Calculated properties

## Mg2Cd3AuCu2 [C222]
hybrid DFT (HSE06) results
density of states within about 0.2 eV of the Fermi energy: 0.222 states/eV per atom

## Lu2Pb2O7 [Fd-3m], at 4 GPa
hybrid DFT (HSE06) results
computed VBM–CBM gap: 2.31 eV

## ScInAlN3 [P3m1]
hybrid DFT (HSE06) results
computed VBM–CBM gap: 1.99 eV

## Rb2PdH6 [Fm-3m]
DFT (PBEsol) results
remark: without LO-TO splitting
highest phonon wavenumber at q = 0 (without LO–TO splitting): 1948 cm-1

## alpha-MnMoO4-type CrVO4 [C2/m], at 3 GPa
hybrid DFT (HSE06) results
largest atomic spin magnetic moment: 2.814 μB
experiment: CrVO4 (Cmcm) at ambient pressure: ordered moment 2.1 μB (powder, for Cr, 4.2 K, low-resolution neutron diffraction)

## ordered TiS1.5Se0.5 [Pm]
r2SCAN+D3(BJ) results
V/N: 19.8 Å^3/atom

## ZrTiPd2Cu2Al2 [P-4m2], +2.25% uniaxial strain along [001]
SevenNet-l3i5 (machine-learned potential) results
V/N: 15.3 Å^3/atom

## Xe [P63/mmc], at 1.5 GPa
rVV10 results
harmonic mean of the directional hole effective masses: 0.993 m0

## Y2MnNi4As3 [P-4m2]
DFT (r2SCAN) results
density of states within about 0.2 eV of the Fermi energy: 0.532 states/eV per atom
spin polarization P close to the Fermi level: 9.73 %
largest atomic spin magnetic moment: 3.659 μB

## HfTaSeTe3 [Pm]
HISS results
computed VBM–CBM gap: 0.00 eV

## MnCo7 [P-6m2]
DFT (r2SCAN) results
total magnetic moment per atom: 2.00 μB/atom

## NbO2 [I41/amd], +3% biaxial strain in the (001) plane
DFT (r2SCAN) results
remark: doubtful
strain energy E_s: 41.66 meV per atom

## YZr2Al4 [I4/mmm]
DFT (PBEsol) results
V/N: 20.1 Å^3/atom

## In3Al2Sb3As2 [Cm]
WC results
remark: doubtful: it includes the strain energy of another functional's geometry
formation enthalpy: -0.16 eV per atom

## NaCuMnSe2 [Cm], +1.6% biaxial strain in the (001) plane, other dimensions held
hybrid DFT (HSE06) results
total magnetic moment per atom: 0.00 μB/atom

## C4H10Cl2N10Zn [C2/c], +2.4% biaxial strain in the (001) plane
r2SCAN+rVV10 results
computed smallest valence-to-conduction band gap at the same k-point: 4.677 eV